First-principles data

Ag3InGa2Te6 (C2); r2SCAN+D3(BJ)-ATM; atomic volume 31.3 Å3/atom
zinc metasilicate ilmenite, at 2.5 GPa; rigid-ion Morse (force field); atomic volume 9.0 Å3/atom; vs experiment: ZnSiO3 (C2/c) at ambient pressure: volume 11.05 Å³/atom (diffraction)
RbCl (R3m); PET-OMAD-S (machine-learned potential); atomic volume 34.9 Å3/atom; vs experiment: RbCl (Fm-3m): volume 35.60 Å³/atom (diffraction)
orthorhombic Y2IrSi (Amm2), -1% uniaxial strain along [001]; HSE06 hybrid DFT; atomic volume 21.9 Å3/atom
tetragonal SrCu2O2 (I41/amd), -1.6% uniaxial strain along [110]; DFT-LDA; atomic volume 13.6 Å3/atom
M'-lutetium orthotantalate (P2/c), +2.4% biaxial strain in the (100) plane; DFT (PBEsol); atomic volume 12.1 Å3/atom; vs experiment: unstrained LuTaO4 (P2/c): volume 11.92 Å³/atom (diffraction)
monoclinic SrGe2Br6 (C2/m); vdW-DF-C09; atomic volume 30.1 Å3/atom
cubic In4Bi3P (P-43m); DFT (PBEsol); atomic volume 34.4 Å3/atom
orthorhombic AgCuAlIn3 (I212121); PET-OMat-S (machine-learned potential); atomic volume 21.8 Å3/atom
SnGeSTe (Pm), -0.5% biaxial strain in the (100) plane; DFT (PBEsol); atomic volume 26.9 Å3/atom
AuH4WNS4 (I-4); HSE06+D3(BJ); atomic volume 15.6 Å3/atom
GaAlPAs (R3m), -3% uniaxial strain along [0001]; rSCAN; atomic volume 21.3 Å3/atom
rhombohedral Mg4Hg3S6Se (R3m), at 1 GPa; optB88-vdW; atomic volume 24.9 Å3/atom
cubic MgTiCuZn (F-43m), +2% biaxial strain in the (110) plane; SevenNet-l3i5 (machine-learned potential); atomic volume 15.9 Å3/atom
rhombohedral CsKF2 (R-3m); SCAN+rVV10; atomic volume 22.1 Å3/atom
tetragonal MgCu2GeTe4 (I-42m), at 2 GPa; vdW-DF-cx; atomic volume 28.0 Å3/atom
cubic Ca2AuAs (Fm-3m); MACE-MPA-0 (machine-learned potential); atomic volume 24.1 Å3/atom
griceite (lithium fluoride); DFT-LDA; atomic volume 7.7 Å3/atom; vs experiment: volume 8.17 Å³/atom (diffraction)
A15 V3Sn, -0.5% biaxial strain in the (001) plane; DFT (PBEsol); atomic volume 14.7 Å3/atom; vs experiment: unstrained V3Sn (Pm-3n): volume 15.23 Å³/atom (diffraction)
rhombohedral Sc2SeS (R3m); r2SCAN+rVV10; atomic volume 18.8 Å3/atom
Mg3AgGa2Al3 (P-62m); vdW-DF3-opt1; atomic volume 18.2 Å3/atom
Hg2GeO4 (Fddd); r2SCAN+D3(BJ); atomic volume 14.5 Å3/atom; vs experiment: volume 14.35 Å³/atom (diffraction)
rhombohedral Zn2Cd3S3Te2 (R3m); PET-OMat-S (machine-learned potential); atomic volume 27.5 Å3/atom
rhombohedral Ge9Si (R3m); r2SCAN meta-GGA; atomic volume 22.5 Å3/atom